{"formula": "YInGa2N4", "sg": "Cm, No. 8", "xc": "PBE", "calculated density [g cm⁻³]": 6.747, "mean nearest-neighbour distance [Å]": 2.112, "lattice constant a [Å]": 10.65, "b [Å]": 3.190, "cell parameter along the c axis [Å]": 5.815, "β angle of the conventional unit cell [degrees]": 96.05}
{"formula": "CdSc2S4", "sg": "Ama2, No. 40", "xc": "LDA", "calculated density [g cm⁻³]": 3.698, "mean nearest-neighbour distance [Å]": 2.468, "lattice constant a [Å]": 7.449, "b [Å]": 7.814, "cell parameter along the c axis [Å]": 10.20}
{"formula": "In8P5As3", "sg": "Pm, No. 6", "xc": "PBE", "calculated density [g cm⁻³]": 4.885, "mean nearest-neighbour distance [Å]": 2.597, "lattice constant a [Å]": 7.390, "b [Å]": 4.265, "cell parameter along the c axis [Å]": 14.00, "β angle of the conventional unit cell [degrees]": 90.01}
{"formula": "mercury(II) oxide", "sg": "Imm2, No. 44", "xc": "PBE+D3(BJ)", "remark": "doubtful", "calculated density [g cm⁻³]": 10.28, "mean nearest-neighbour distance [Å]": 2.169, "cell parameter along the c axis [Å]": 4.595, "shortest distance between mercury and a neighbouring atom [Å]": 2.169, "experiment": "a = 3.311, b = 5.526, c = 3.526 Å (diffraction, on the paper's own axes); HgO (montroydite, Pnma): density = 11.1 g/cm³"}
{"formula": "HgMgS2", "sg": "P63mc, No. 186", "xc": "PBEsol", "calculated density [g cm⁻³]": 5.000, "mean nearest-neighbour distance [Å]": 2.477, "lattice constant a [Å]": 4.092, "cell parameter along the c axis [Å]": 13.24, "mean bond length between the Mg site and its 4 nearest neighbours [Å]": 2.462}
{"formula": "Mn2ZnS3", "sg": "C2/c, No. 15", "xc": "PBEsol", "remark": "not the ground state", "calculated density [g cm⁻³]": 4.806, "mean nearest-neighbour distance [Å]": 2.487, "lattice constant a [Å]": 6.172, "b [Å]": 10.57, "cell parameter along the c axis [Å]": 6.104, "β angle of the conventional unit cell [degrees]": 109.7}
{"formula": "SnPbSe2", "sg": "P4/mmm", "xc": "PBEsol", "calculated density [g cm⁻³]": 7.355, "mean nearest-neighbour distance [Å]": 3.011, "lattice constant a [Å]": 4.259, "cell parameter along the c axis [Å]": 6.023, "mean bond length between the Pb site and its 6 nearest neighbours [Å]": 3.011}
{"formula": "AlPt", "sg": "R-3m, No. 166", "xc": "PBE", "calculated density [g cm⁻³]": 12.18, "mean nearest-neighbour distance [Å]": 2.643, "lattice constant a [Å]": 2.935, "cell parameter along the c axis [Å]": 12.18, "mean bond length between the Al site and its 12 nearest neighbours [Å]": 2.789, "experiment": "AlPt (P213): density = 12.8 g/cm³ (X-ray)"}